First-principles data

- triclinic Ag₂AlFeCl₆I₂ in P1, alternating spin-up and spin-down (010) planes: HLE17 largest spin moment on one atom 3.723 μB
- cubic Mn₂CoSi in F4̄3m, in the unit cell of Mn₂CoZn: HSE (remark: doubtful: the cells may be in different spin or electronic states, so their differences needn't come from the stated change) largest spin moment on one atom 3.974 μB
- rhombohedral FeI₃ in R3̄: r²SCAN largest spin moment on one atom 3.770 μB
- trigonal TlNiRhCl₆ in P3̄1m: vdW-DF-cx largest spin moment on one atom 1.407 μB
- orthorhombic CoTiO₃ in Pnma, in the unit cell of MnTiO₃: GGA-PBEsol largest spin moment on one atom 2.514 μB; vs observed: unstrained CoTiO3 (ilmenite, R-3): ordered moment = 3.08 μB (for Co, 1.5 K, neutron powder diffraction)
- Ba2FeNbO6 in P4/mmm, P4/mmm order with 67% unlike pairs: r²SCAN largest spin moment on one atom 4.127 μB, energy relative to the Fm-3m order 21.94 meV/atom
- orthorhombic CuF₂ in Cmce: rMGGAC (remark: not the ground state) largest spin moment on one atom 0.831 μB; vs observed: CuF2 (P21/c): ordered moment = 0.75 μB (for Cu, at 1.9 K, by neutron diffraction, on a powder)
- tetragonal CsK₂RhO₂ in I4/mmm, +2% equibiaxial strain in (001): HSE largest spin moment on one atom 1.466 μB, energy relative to the unstrained cell 2.180 meV/atom, mean in-plane stress, positive in tension 0.829 GPa
- tetragonal ZnMnAsO in P4/nmm, magnetic configuration: parallel: SOGGA largest spin moment on one atom 3.818 μB
- orthorhombic UGa in Cmmm, Cmmm symmetry prior to relaxation: r²SCAN (remark: doubtful) largest spin moment on one atom 2.399 μB
- monoclinic Cs₄NiO₄ in C2/m: HSE largest spin moment on one atom 1.023 μB
- ilmenite-type NiTiO₃: vdW-DF-cx largest spin moment on one atom 1.483 μB; vs observed: ordered moment = 2.25 μB (powder, for Ni, neutron diffraction)
- monoclinic BaMnBi₂O₈ in C2/m: MGGAC largest spin moment on one atom 2.795 μB
- Ag2NiGeSe4 in I-4, spins ferromagnetic: HSE largest spin moment on one atom 1.531 μB
- trigonal Pr₂O₂S in P3̄m1, +1.5% equibiaxial strain in (112̄0), other strain components zero: PBEsol+U+SOC largest spin moment on one atom 1.851 μB, largest orbital moment on one atom, in size 1.977 μB
- orthorhombic CaNiF₅ in Immm: GGA-PBEsol (remark: doubtful: it relaxed to a cell whose proportions differ from the given one's by over 8%) largest spin moment on one atom 0.511 μB
- monoclinic Ti₂Si₂O₇ in C2/m, ε = +2.25% along [010], all other strain components zero: r²SCAN (remark: doubtful: it relaxed to a cell whose proportions differ from the given one's by over 8%) largest spin moment on one atom 0.909 μB, energy relative to the unstrained cell 3.377 meV/atom, uniaxial stress, positive in tension 4.883 GPa
- trigonal Cs₂LiCrBr₆ in P3̄m1, UUD spin structure: GGA-PBEsol largest spin moment on one atom 2.881 μB, energy relative to the parallel start -0.858 meV per Cr atom
- trigonal Mn₂GeBr₆ in P3̄1m, P3̄1m configuration, 67% heteroatomic pairs: revM06 largest spin moment on one atom 4.608 μB
- orthorhombic CoAl₂SO₈ in Cmmm, +1.6% equibiaxial strain in (001), other strain components zero: r²SCAN largest spin moment on one atom 0.781 μB, mean in-plane stress, positive in tension 7.453 GPa
- Mg2FeO4 in Cmmm, spins up-up-down: MS-B86bl largest spin moment on one atom 1.823 μB, energy relative to the parallel start -154.9 meV per Fe atom
- rhombohedral La₂CoCrO₆ in R3̄: vdW-DF-C09 largest spin moment on one atom 2.365 μB
- orthorhombic PbCuPt₂O₆ in Cmmm, in the unit cell of PbPdPt₂O₆: mTASK largest spin moment on one atom 0.015 μB
- monoclinic Ba₂MnB₂O₆ in C2/m, alternating spin-up and spin-down (110) planes: LDA+U largest spin moment on one atom 4.606 μB
- rhombohedral MnZrO₃ in R3c, -0.75% equibiaxial strain in (0001): MS2 largest spin moment on one atom 4.418 μB
- monoclinic BaLaNiSbO₆ in Cm: HSE largest spin moment on one atom 1.742 μB
- monoclinic NdBiO₂Te in P2₁/m: GGA-PBEsol largest spin moment on one atom 2.848 μB, median energy of the optical transitions 3.280 eV
- cubic HfMnIrGe in F4̄3m, in the unit cell of TiMnIrGe: LDA (VWN) largest spin moment on one atom 0.000 μB
- trigonal W₂MoVTe₈ in P3m1: HSE largest spin moment on one atom 1.439 μB
- murdochite-type Mg₆MnO₈, ε = +1% along [001], all other strain components zero: vdW-DF-C09 largest spin moment on one atom 2.737 μB
- tetragonal SrMnBi₂ in I4̄m2, at 1.5 GPa: HISS largest spin moment on one atom 4.402 μB; vs observed: SrMnBi2 (I4/mmm): ordered moment = 3.75 μB (for Mn, at 10 K, by neutron diffraction, on a single crystal)
- tetragonal MnFe₃Te₄ in P4̄2m: HSE largest spin moment on one atom 4.443 μB